Computed values

MACE-MPA-0 (machine-learned potential) gives PtV2Si2 (P4/mbm) (remark: without LO-TO splitting) a top zone-centre optical mode of 405 cm⁻¹. r²SCAN gives akimotoite (magnesium metasilicate) (-1.5% uniaxial strain along [1-100]) a lowest zone-center optical phonon frequency (negative if imaginary) of 291.3 cm⁻¹, an average high-frequency dielectric constant of 2.989 and a polarization-averaged long-wavelength refractive index of 1.729. When unstrained MgSiO3 (Pbca) is measured, the electronic permittivity is 2.69 (along b, 60 K, polarised infrared reflectance). When unstrained MgSiO3 (phase not stated) is measured, the refractive index is 1.65 (at 589 nm). PBEsol+DMFT predicts that Sn3VS7Te (P3m1) (on the lattice of Sn3ZrS7Te) has a largest local d moment surviving at long times in the paramagnet of 1.443 μ_B, a highest instantaneous on-site magnetic moment of the d electrons of 2.207 μ_B and a quasiparticle mass enhancement of 2.638. AM05 predicts that calcium ferrite-type strontium indium oxide has a calculated band gap of 2.0 eV. In experiments on SrIn2O4 (Pnma), the band gap is 3.6 eV (tunnel structure). HSE06 predicts that ordered In0.4Al0.6As (I-4m2) has a calculated minimum direct energy gap of 1.687 eV. PBEsol predicts that vacancy-ordered double perovskite cesium hexabromozirconate (on the lattice of Rb2ZrBr6) has a lowest zone-center optical phonon frequency (negative if imaginary) of 33.91 cm⁻¹, an average high-frequency dielectric constant of 3.849, a polarization-averaged long-wavelength refractive index of 1.962 and a double refraction (n_e − n_o) of 0.000. LDA (VWN) gives NbAl2Mn3 (P4/mmm) (on the lattice of HfAl2Mn3) (remark: doubtful: the result may owe much to the strain of another method's geometry) a total magnetic moment per atom of 0.7 μ_B/atom. SG4 gives Sc2PbSnO6 (R3) an average electron effective mass of 0.75 m_0. PBEsol predicts that CdHg4STe4 (Imm2) has an average volume per atom of 32 Å3/atom. r2SCAN+rVV10 gives Ni4NbV3 (I4/mmm) a formation energy per atom of -0.1 eV/atom. r²SCAN gives Sc3S4 (C2/m) an average distance between Sc and its 6 nearest neighbours of 2.588 angstrom. r2SCAN+rVV10 gives TiNbAu (P4/nmm) (+2.4% uniaxial strain along [100]) an electronic density of states near the Fermi level (within about 0.2 eV) of 0.857 states/eV per atom, an energy difference ΔE with respect to the unstrained lattice of 3.740 meV per atom and an axial stress under uniaxial loading (tensile positive) of 3.115 GPa. PBEsol predicts that Ru2Co (P63/mmc) (on the lattice of Fe2Co) (remark: without LO-TO splitting) has a top zone-centre optical mode of 352 cm⁻¹. HSE06 predicts that Hf3TaCN3 (Pmmm) (remark: without LO-TO splitting) has a top zone-centre optical mode of 635 cm⁻¹. HSE06 predicts that LaCo2B2 (I4/mmm) (-3% biaxial strain in the (001) plane, other dimensions held) (remark: without LO-TO splitting) has a top zone-centre optical mode of 663 cm⁻¹. HISS+SOC predicts that Cu2HgTiSSe3 (Cm) has an average volume per atom of 23 Å3/atom.